Computed values

PBEsol run on LiBa₄Ga₅Se₁₂ (P-42₁c) finished: formation energy from the elements = -1.2 eV/atom
PBEsol run on Fe₂BP₃O₁₂ (P6₃/m) finished: calculated Eg^dir = 1.28 eV
B3LYP run on Th2Se5 (Pbcn) finished: formation energy from the elements = -1.7 eV/atom
LAK run on RbPSe6 (Pca21) finished: mean atomic volume = 32 Å³/atom [expt.: volume = 28.92 Å³/atom (293 K, diffraction)]
rev-vdW-DF2 run on CsTmZnTe₃ (Cmcm) finished: formation energy from the elements = -1.1 eV/atom
QSGW with the vertex run on bismuth tellurium iodide (P3m1), on the r2SCAN+rVV10 structure finished: calculated Eg = 1.9 eV [expt.: band gap = 0.36 eV (trigonal polar layered, optical spectroscopy)]
revPBE run on holmium(III) phosphate (I4₁/amd) finished: formation energy from the elements = -2.9 eV/atom [expt.: formation enthalpy = -3.406 eV/atom (powder, 298.15 K, oxide-melt solution calorimetry)]
revTPSS run on Pd₂Al (Pnma) finished: formation energy from the elements = -0.8 eV/atom
BEEF-vdW run on phenakite-type lithium orthomolybdate finished: formation energy from the elements = -2.3 eV/atom [expt.: formation enthalpy = -1521 kJ/mol (hexagonal)]
AM05 run on α-germanium(II) telluride (R3m) finished: formation energy from the elements = -0.1 eV/atom [expt.: formation enthalpy = -49.6 kJ/mol, or -0.257 eV per atom (at 298 K)]
LC-ωPBE run on Tl₄Ta₂S₁₁ (P-1), on the r2SCAN+rVV10 structure finished: calculated Eg^dir = 6.81 eV
revTPSS run on chalcopyrite silver gallium diselenide finished: mean atomic volume = 25 Å³/atom [expt.: volume = 24.42 Å³/atom (diffraction)]
BLYP run on orthorhombic lithium gallium disulfide finished: a = 6.701 Å, unit-cell parameter b = 8.011 Å, lattice constant c = 6.402 Å [expt.: a = 6.519, b = 7.872, c = 6.238 Å (diffraction, on the paper's own axes)]
r²SCAN0 run on witherite (barium carbonate) finished: formation energy from the elements = -2.5 eV/atom [expt.: formation enthalpy = -1218.8 kJ/mol (witherite, 298.15 K)]
optB88-vdW run on monoclinic copper germanium sulphide finished: a = 6.495 Å, unit-cell parameter b = 11.332 Å, lattice constant c = 6.536 Å, ∠(a, c) = 109.07 deg [expt.: a = 6.439, b = 11.307, c = 6.42 Å (polycrystal, powder XRD, on the paper's own axes)]
SCAN run on B2 YIr finished: mean atomic volume = 20 Å³/atom [expt.: volume = 19.65 Å³/atom (diffraction)]
vdW-DF-cx run on FeB-type hafnium monosilicide (Pnma) finished: a = 6.849 Å, unit-cell parameter b = 3.766 Å, lattice constant c = 5.217 Å [expt.: a = 6.889, b = 3.772, c = 5.223 Å (diffraction, on the paper's own axes)]
r²SCAN+D3 run on aluminium antimonide (F-43m) finished: isotropic shear modulus = 32.8 GPa, isotropic Young's modulus = 82.7 GPa, effective isotropic Poisson ratio = 0.261, C11 = 88.0 GPa, C12 = 42.4 GPa, C13 = 42.4 GPa [expt.: shear modulus = 33 GPa (polycrystal, 298 K), Young's modulus = 79.4 GPa (zincblende, isotropic polycrystal average), Poisson's ratio = 0.26 (polycrystal, 298 K), C11 = 89.4 GPa (300 K), C12 = 44.27 GPa (single crystal, 300 K)]
r2SCAN run on half-Heusler MnNiSb (F-43m) finished: cohesive energy = 3.86 eV/atom
RPBE run on CoGa3 (P42/mnm) finished: mean atomic volume = 16 Å³/atom [expt.: volume = 15.64 Å³/atom (diffraction)]
revTPSS run on type-I clathrate K₄Si₂₃ finished: a = 10.261 Å [expt.: a = 10.3 Å (diffraction)]
G₀W₀@HSE06 run on Ba2In2Se5 (Pbca), on the r2SCAN+rVV10 structure finished: calculated Eg = 3.0 eV
PET-MAD (a learned potential that was trained on r²SCAN), at its own relaxed structure and not DFT's run on D023 hafnium trialuminide finished: mean atomic volume = 17 Å³/atom
rev-vdW-DF2 run on Ba₃Er₂P₄S₁₆ (Pbcn) finished: mean atomic volume = 24 Å³/atom [expt.: volume = 24.56 Å³/atom (293 K, diffraction)]